Calculated properties

Crystal; Space group; Case; Theory; Remark; Result; expt.
tetragonal NVW; P4/nmm, no. 129; -; PET-OMAD-S (machine-learned potential); -; "C44 115.4 GPa; VRH Poisson's ratio 0.306; longitudinal wave velocity of the polycrystalline aggregate 6.172 km/s; S-wave velocity of the polycrystalline material 3.263 km/s; elastic-constant Debye temperature TD 490.3 K"; -
Be2BiI; P3m1; -; PBE+D3(BJ); doubtful; "C44 12.96 GPa; VRH Poisson's ratio 0.264"; -
hexagonal C₃TaV₂; P6̄m2, no. 187; -; SevenNet-l3i5 (machine-learned potential); -; "C44 77.46 GPa; VRH Poisson's ratio 0.380"; -
MoCoNiSi6; I4mm; -; MACE-MPA-0 (machine-learned potential); -; "C44 103.1 GPa; VRH Poisson's ratio 0.334; longitudinal wave velocity of the polycrystalline aggregate 6.902 km/s; S-wave velocity of the polycrystalline material 3.447 km/s; elastic-constant Debye temperature TD 479.5 K"; -
rhombohedral AlAs₄Ga₄Sb; R3m, no. 160; -; GFN1-xTB (tight binding); -; "C44 22.59 GPa; VRH Poisson's ratio 0.308; Vickers hardness HV from an empirical formula 3.794 GPa; longitudinal wave velocity of the polycrystalline aggregate 4.288 km/s; S-wave velocity of the polycrystalline material 2.260 km/s; elastic-constant Debye temperature TD 258.8 K"; -
cubic ordered RbBr₀.₇₅Cl₀.₂₅; Im3̄m, no. 229; -; r2SCAN+D4; -; "C44 8.57 GPa; VRH Poisson's ratio 0.252; longitudinal wave velocity of the polycrystalline aggregate 2.958 km/s; S-wave velocity of the polycrystalline material 1.704 km/s; elastic-constant Debye temperature TD 174.6 K"; -
RuNiSi2; P4/mmm; -; PET-OMat-S (machine-learned potential); -; "C44 71.74 GPa; VRH Poisson's ratio 0.357; longitudinal wave velocity of the polycrystalline aggregate 6.300 km/s; S-wave velocity of the polycrystalline material 2.971 km/s; elastic-constant Debye temperature TD 434.6 K"; -
tetragonal O₄TaV; P4̄2₁m, no. 113; -; PET-OMat-S (machine-learned potential); -; C44 70.26 GPa; -
tetragonal Ge₅HfPb₄; I4̄, no. 82; -; PET-OMat-S (machine-learned potential); -; "C44 14.43 GPa; VRH Poisson's ratio 0.371; longitudinal wave velocity of the polycrystalline aggregate 2.800 km/s; S-wave velocity of the polycrystalline material 1.270 km/s; elastic-constant Debye temperature TD 133.4 K"; -
cubic Al₂Ti; Fm3̄m, no. 225; -; PBEsol; -; "C44 8.22 GPa; VRH Poisson's ratio 0.444; longitudinal wave velocity of the polycrystalline aggregate 5.467 km/s; S-wave velocity of the polycrystalline material 1.731 km/s; elastic-constant Debye temperature TD 218.5 K"; -
trigonal As₂GaIn₂N; P3m1, no. 156; -; MACE-MPA-0 (machine-learned potential); -; C44 21.08 GPa; -
tetragonal Cd₂Sc; I4₁/amd, no. 141; -; PET-OMat-S (machine-learned potential); -; "C44 24.29 GPa; VRH Poisson's ratio 0.355; longitudinal wave velocity of the polycrystalline aggregate 3.493 km/s; S-wave velocity of the polycrystalline material 1.657 km/s; elastic-constant Debye temperature TD 198.1 K"; -
cubic ordered VW₀.₅Mo₀.₅; Fm3̄m, no. 225; -; vdW-DF; -; "C44 45.42 GPa; VRH Poisson's ratio 0.373; longitudinal wave velocity of the polycrystalline aggregate 5.411 km/s; S-wave velocity of the polycrystalline material 2.437 km/s; elastic-constant Debye temperature TD 331.5 K"; -
cubic Ag₃Hg; Pm3̄m, no. 221; -; PBE; -; "C44 32.07 GPa; VRH Poisson's ratio 0.377; longitudinal wave velocity of the polycrystalline aggregate 3.098 km/s; S-wave velocity of the polycrystalline material 1.378 km/s; elastic-constant Debye temperature TD 173.7 K"; -
rhombohedral ordered PbS₀.₅Se₀.₅; R3̄m, no. 166; -; PBEsol; -; "C44 50.26 GPa; VRH Poisson's ratio 0.264; longitudinal wave velocity of the polycrystalline aggregate 3.538 km/s; S-wave velocity of the polycrystalline material 2.003 km/s; elastic-constant Debye temperature TD 219.6 K"; -
trigonal AsClMg₂; P3m1, no. 156; -; MACE-MPA-0+D3(BJ) (machine-learned potential); -; C44 9.47 GPa; -
trigonal Al₃As₂P; P3m1, no. 156; on the lattice of Ga3PAs2; GFN1-xTB (tight binding); -; "C44 24.51 GPa; VRH Poisson's ratio 0.233; longitudinal wave velocity of the polycrystalline aggregate 5.066 km/s; S-wave velocity of the polycrystalline material 2.989 km/s; elastic-constant Debye temperature TD 344.4 K"; -
tetragonal BiCsLa; I4/mmm, no. 139; -; MACE-MPA-0 (machine-learned potential); -; C44 8.30 GPa; -
hexagonal B₂NP; P6̄m2, no. 187; -; LDA; doubtful; "C44 10.04 GPa; VRH Poisson's ratio 0.276"; -
Mn3Pd3AsP2; P-6; -; PET-OMat-S (machine-learned potential); -; "C44 27.34 GPa; VRH Poisson's ratio 0.377; longitudinal wave velocity of the polycrystalline aggregate 4.065 km/s; S-wave velocity of the polycrystalline material 1.804 km/s; elastic-constant Debye temperature TD 247.4 K"; -
wurtzite AsGa; P6₃mc, no. 186; -; MACE-MPA-0 (machine-learned potential); -; C44 25.80 GPa; -
trigonal S₆Ti₂Zr; P3̄m1, no. 164; -; LDA; -; "C44 19.84 GPa; VRH Poisson's ratio 0.205"; -
tetragonal NbO₆Sr₂Ti; P4/mmm, no. 123; -; SevenNet-0 (machine-learned potential); -; "C44 67.21 GPa; VRH Poisson's ratio 0.293; longitudinal wave velocity of the polycrystalline aggregate 7.174 km/s; S-wave velocity of the polycrystalline material 3.879 km/s; elastic-constant Debye temperature TD 547.8 K"; -
GaN; -; -; GFN1-xTB (tight binding); -; "C44 42.47 GPa; VRH Poisson's ratio 0.271; Vickers hardness HV from an empirical formula 7.991 GPa; longitudinal wave velocity of the polycrystalline aggregate 5.600 km/s; S-wave velocity of the polycrystalline material 3.141 km/s; elastic-constant Debye temperature TD 443.1 K"; C44 = 105 GPa (wurtzite, single crystal, bulk), Poisson's ratio = 0.255 (isotropic average of measured elastic constants), microindentation hardness = 10.2 GPa (wurtzite), longitudinal speed of sound = 7.8 km/s (from the single-crystal elastic constants), transverse speed of sound = 4.44 km/s (from the single-crystal elastic constants), Debye temperature = 600 K (298 K)